Computed values

orthorhombic HfV2O6 (space group C222), ferromagnetic order
functional: rSCAN
density of states within about 0.2 eV of the Fermi level: 0.187 states/eV per atom
spin polarisation near the Fermi level: 100 %
largest spin moment on one atom: 0.992 μB

Ni (space group Fm-3m), +0.8% biaxial strain in the (111) plane
functional: DFT-PBE
density of states within about 0.2 eV of the Fermi level: 1.715 states/eV per atom
mean Fermi velocity: 2.730 10⁵ m/s
spin polarisation near the Fermi level: -79.51 %
largest spin moment on one atom: 0.630 μB
energy relative to the unstrained cell: 1.686 meV/atom
mean in-plane stress, positive in tension: 3.182 GPa
experiment: unstrained Ni (Fm-3m): ordered moment = 0.62 μB (for Ni, neutron scattering)

Hf2ZrC3 (space group P-3m1)
functional: LAK
density of states within about 0.2 eV of the Fermi level: 0.112 states/eV per atom

WTiO4 (space group Imm2), +1.2% biaxial strain in the (001) plane
functional: DFT-PBEsol
density of states within about 0.2 eV of the Fermi level: 0.293 states/eV per atom
energy relative to the unstrained cell: 3.002 meV/atom
mean in-plane stress, positive in tension: 2.437 GPa

tetragonal MoW2N3 (space group I4/mmm)
functional: r2SCAN+SOC
density of states within about 0.2 eV of the Fermi level: 0.296 states/eV per atom

tetragonal BaCaVO4 (space group I4mm), constrained to the SrCaVO4 lattice
functional: DFT (LDA)
density of states within about 0.2 eV of the Fermi level: 0.328 states/eV per atom
largest spin moment on one atom: 0.514 μB

orthorhombic Ta2Mo3Co3 (space group Amm2), under 9 GPa pressure
functional: DFT (LDA)
density of states within about 0.2 eV of the Fermi level: 1.218 states/eV per atom

cubic SrRuO3
functional: WC
density of states within about 0.2 eV of the Fermi level: 0.583 states/eV per atom
spin polarisation near the Fermi level: 9.05 %

Ru, applied [0001]–[1-100] shear of +3.38%
functional: DFT-PBE
density of states within about 0.2 eV of the Fermi level: 0.831 states/eV per atom
mean Fermi velocity: 6.687 10⁵ m/s
energy relative to the unstrained cell: 9.062 meV/atom
shear stress: 6.209 GPa

orthorhombic CoB (space group Pnma)
functional: DFT (r2SCAN)
remark: doubtful
density of states within about 0.2 eV of the Fermi level: 0.179 states/eV per atom

cubic Te (space group Pm-3m), applied [100]–[001] shear of +1.12%
functional: PW91+SOC
density of states within about 0.2 eV of the Fermi level: 0.596 states/eV per atom
mean Fermi velocity: 13.88 10⁵ m/s
energy relative to the unstrained cell: -0.001 meV/atom
shear stress: 0.026 GPa

cubic Li3Cd (space group Fm-3m), ε_[111] = -0.75%, uniaxial
functional: DFT-PBEsol
remark: doubtful: the k-mesh, or the interpolation on it, may be too coarse
density of states within about 0.2 eV of the Fermi level: 0.443 states/eV per atom
mean Fermi velocity: 7.820 10⁵ m/s